{"formula": "Na2SeO", "sg": "P31m", "xc": "GGA-PBE", "mean atomic volume [Å³/atom]": 20}
{"formula": "rhombohedral MgZnO2", "sg": "R3m", "case": "at 6 GPa", "xc": "GGA-PBEsol", "mean atomic volume [Å³/atom]": 11}
{"formula": "orthorhombic PtNiSi2", "sg": "Pmn21", "case": "+1.6% biaxial strain in the (100) plane", "xc": "GGA-PBE", "mean atomic volume [Å³/atom]": 14}
{"formula": "Ba2SrTi3O9", "sg": "P-3m1", "xc": "r2SCAN+rVV10", "mean atomic volume [Å³/atom]": 12}
{"formula": "Laves phase KBi2", "xc": "optB88-vdW", "mean atomic volume [Å³/atom]": 37}
{"formula": "rhombohedral Fe3In2", "sg": "R-3m", "case": "+1% biaxial strain in the (0001) plane", "xc": "GGA-PBEsol", "mean atomic volume [Å³/atom]": 15}
{"formula": "WMo3S8", "sg": "Pmm2", "case": "+1.2% biaxial strain in the (010) plane", "xc": "GFN1-xTB (tight binding)", "remark": "doubtful: it relaxed to a cell whose proportions differ from the given one's by over 8%", "mean atomic volume [Å³/atom]": 18}
{"formula": "tetragonal Ba2HfZrP4", "sg": "P4mm", "xc": "GGA-PBEsol", "mean atomic volume [Å³/atom]": 28}
{"formula": "FePtNi6", "sg": "Fm-3m", "case": "+2% biaxial strain in the (111) plane", "xc": "EAM (force field)", "mean atomic volume [Å³/atom]": 11}
{"formula": "rock-salt rubidium chloride", "xc": "GGA-PBEsol", "mean atomic volume [Å³/atom]": 35, "experiment": "volume 35.63 Å³/atom (diffraction)"}
{"formula": "tetragonal WCu", "sg": "P4/mmm", "xc": "GGA-PBEsol", "mean atomic volume [Å³/atom]": 14}
{"formula": "KNaAl2Te4", "sg": "I422", "case": "+1.5% uniaxial strain along [001]", "xc": "r²SCAN", "mean atomic volume [Å³/atom]": 31}
{"formula": "HfTiVN3", "sg": "P3m1", "xc": "PET-OMAD-S (machine-learned potential)", "mean atomic volume [Å³/atom]": 10}
{"formula": "NaPF6", "sg": "Fm-3m", "xc": "PET-OMAD-S (machine-learned potential)", "mean atomic volume [Å³/atom]": 15, "experiment": "volume 13.79 Å³/atom (diffraction)"}
{"formula": "Au2Cu", "sg": "P-3m1", "case": "-0.75% biaxial strain in the (0001) plane", "xc": "GGA-PBE", "mean atomic volume [Å³/atom]": 16}
{"formula": "La4Al3FeO12", "sg": "Im-3m", "case": "+1.2% biaxial strain in the (001) plane", "xc": "SevenNet-0 (machine-learned potential)", "mean atomic volume [Å³/atom]": 12}
{"formula": "tetragonal Ba2ZrTiO6", "sg": "P4/mmm", "case": "-0.8% biaxial strain in the (100) plane", "xc": "PET-OMat-S (machine-learned potential)", "mean atomic volume [Å³/atom]": 14}
{"formula": "hexagonal Hf2S (dihafnium sulfide)", "sg": "P63/mmc", "case": "+1.5% biaxial strain in the (11-20) plane", "xc": "GGA-PBE", "mean atomic volume [Å³/atom]": 20}
{"formula": "tetragonal GeSi5N8", "sg": "I-4", "case": "+2% biaxial strain in the (110) plane", "xc": "GGA-PBEsol", "mean atomic volume [Å³/atom]": 10}
{"formula": "tetragonal CsMnSb", "sg": "P4/nmm", "xc": "GGA-PBE", "mean atomic volume [Å³/atom]": 34}
{"formula": "tetragonal CuSe (copper(II) selenide)", "sg": "P4/nmm", "xc": "r2SCAN+D3(BJ)", "mean atomic volume [Å³/atom]": 19, "experiment": "CuSe (P63/mmc): volume 19.31 Å³/atom (diffraction)"}
{"formula": "Cd3SeTe2", "sg": "I-4m2", "xc": "bond-order (force field)", "mean atomic volume [Å³/atom]": 32}
{"formula": "trigonal BaSrMnSnO6", "sg": "P3m1", "xc": "MACE-MPA-0 (machine-learned potential)", "mean atomic volume [Å³/atom]": 15}
{"formula": "SnGe", "sg": "R-3m", "case": "+0.75% uniaxial strain along [11-20]", "xc": "GGA-PBE", "mean atomic volume [Å³/atom]": 30}